formula; symmetry; system; method; computed E_g [eV]; experiment
Mg4Cd3SSe6; Cm, no. 8; -; HSE; 2.56; -
tungsten(IV) sulfide (WS2); P-6m2, no. 187; under 3 GPa; r2SCAN+D3(BJ); 1.25; WS2 (P-6m2): optical gap 2.0 eV (film, 1 layer, photoluminescence)
TaVO4; P2/c, no. 13; -; r²SCAN; 0.35; -
HfCrCN; P21/c, no. 14; -; GAM; 0.00; -
Sc2AsTe; P63/mmc, no. 194; -; HSE; 0.00; -
WCs4O5; I4, no. 79; -; HSE; 4.22; -
barium metagermanate (BaGeO3); R-3m, no. 166; in the unit cell of BaSiO3; HSE; 4.78; -
high-temperature hexagonal barium aluminum oxide; -; biaxially strained by -2.4% in the (0001) plane; PBE0; 6.53; unstrained BaAl2O4 (P63): band gap 5.8 eV (approximate)